Simulation summary

DFT (PBEsol) gives BaSr2Fe2O6 (space group I4/mmm) (remark: not the ground state) a theoretical E_g of 0.00 eV.

hybrid DFT (HSE06) predicts that the (10-10) Nb2IrAl3 surface (space group P63/mmc) (8.9 Å film) has a theoretical E_g of 0.00 eV.

hybrid DFT (HSE06) predicts that the (1 0 0) ordered Ta0.5Nb1.5C surface (space group Pmn21) (7.7 Å film) has a theoretical E_g of 0.00 eV.

PBEsol+DMFT predicts that a film, in (0001) orientation, of V3Ru2Fe2 (about 12 Å thick (on the ordered crystal's own axes), with Cu for the outermost Fe) has a theoretical E_g of 0.00 eV.

N12-SX predicts that the (1 1 0) ordered ZnSe0.5Te0.5 surface (space group I-42d) (10.4 Å film) has a theoretical E_g of 2.67 eV. As measured, bulk ZnSe0.5Te0.5 (alloy, F-43m) has a band gap of 2.12 eV.

HISS predicts that a (100) film of RuAl8 (about 13 Å thick ({110} on the underlying cubic axes), with Ga for the outermost Al) has a theoretical E_g of 0.00 eV.

BEEF-vdW gives the (100) surface of BaZn2Si2 (space group I4/mmm) (8.9 Å film) a theoretical E_g of 0.00 eV.

hybrid DFT (HSE06) predicts that the (11-20) NaYTl2Cl6 surface (space group R-3) (15.0 Å film) has a theoretical E_g of 4.74 eV.

DFT (r2SCAN) gives Ni2In2Bi (space group P3m1) a theoretical E_g of 0.00 eV.

hybrid DFT (HSE06) gives the (1 0 0) PtIn5 surface (space group I4/mcm) (10.5 Å film) a theoretical E_g of 0.00 eV.

HISS gives a film, in (010) orientation, of MnFe3Co (about 8 Å thick (on the ordered crystal's own axes), with Ni for the outermost Mn) a theoretical E_g of 0.00 eV.

DFT (LDA) predicts that Ni3Si (space group Pm-3m) has a theoretical E_g of 0.00 eV. In experiments on Ni3Si (Pm-3m), the band gap is 0 eV (metallic, no gap).

hybrid DFT (HSE06) predicts that the (11-20) Co3Ni surface (space group R-3m) (6.1 Å film) has a theoretical E_g of 0.00 eV.

HSEsol predicts that the (11-20) ordered Ba0.75Ca0.25 surface (space group P-6m2) (4.2 Å film) has a theoretical E_g of 0.00 eV.

hybrid DFT (HSE06) predicts that Pb2O3 (space group R-3) has a theoretical E_g of 2.01 eV.

DFT (r2SCAN) gives a film, in (100) orientation, of CaIrP (about 8 Å thick (on the ordered crystal's own axes), with La for the outermost Ca) a theoretical E_g of 0.00 eV.

hybrid DFT (HSE06) predicts that the (11-20) surface of Cd4ZnO5 (space group R3m) (3.5 Å film) has a theoretical E_g of 2.33 eV. As measured, Cd0.8Zn0.2O (alloy, Fm-3m) has an optical gap of 2.52 eV (film, Optical gap).

DFT (r2SCAN) predicts that Zn2Sn2As3Sb (space group P1) (remark: doubtful: the gap is so narrow that the bands may be crossed or inverted) has a theoretical E_g of 0.11 eV.

DFT (r2SCAN) gives the (0 1 0) IrSbP surface (space group P21/c) (12.3 Å film) a theoretical E_g of 0.27 eV.

HSE06+D3(BJ) gives TaMo3Se6Te2 (space group Cm) a theoretical E_g of 0.00 eV.

PBEsol+DMFT gives the (10-10) Sc3CoIn surface (space group P63/mmc) (11.8 Å film) a theoretical E_g of 0.00 eV.

hybrid DFT (HSE06) predicts that the (10-10) Y2CuAl3 surface (space group P63/mmc) (4.8 Å film) has a theoretical E_g of 0.00 eV.

hybrid DFT (HSE06) gives Fe5Si (space group P-3m1) a theoretical E_g of 0.00 eV.

hybrid DFT (HSE06) gives the (1 0 0) GaAl4PAs4 surface (space group Imm2) (4.0 Å film) a theoretical E_g of 2.71 eV.

HSE12 gives the (10-10) Hf3PdNi2Al3 surface (space group P-62m) (18.0 Å film) a theoretical E_g of 0.00 eV.

PBEsol+DMFT predicts that Mn2Ga (space group I4/mmm) has a theoretical E_g of 0.00 eV. In experiments on Mn2Ga (tetragonal DO22, I4/mmm), the band gap is 0 eV (a metal, no gap).

HSE03 predicts that CoRh2S4 (space group Fd-3m) has a theoretical E_g of 0.00 eV.

LDA (VWN) predicts that a freestanding sheet of NbTe2 (space group P63/mmc) (2 layers) has a theoretical E_g of 0.00 eV. Measurements on bulk NbTe2 (C2/m) find a band gap of 0 eV (a metal, no gap).

HSEsol gives LaIrZn (space group P-6m2) a theoretical E_g of 0.00 eV.

DFT (PBEsol) gives the (0 1 0) ZrTiN surface (space group C2/m) (4.7 Å film) a theoretical E_g of 0.00 eV.

hybrid DFT (HSE06) predicts that BaCuAs (space group I41md) has a theoretical E_g of 0.70 eV.

hybrid DFT (HSE06) gives the (1 0 0) In2AlNAs2 surface (space group I-4m2) (5.9 Å film) a theoretical E_g of 0.60 eV.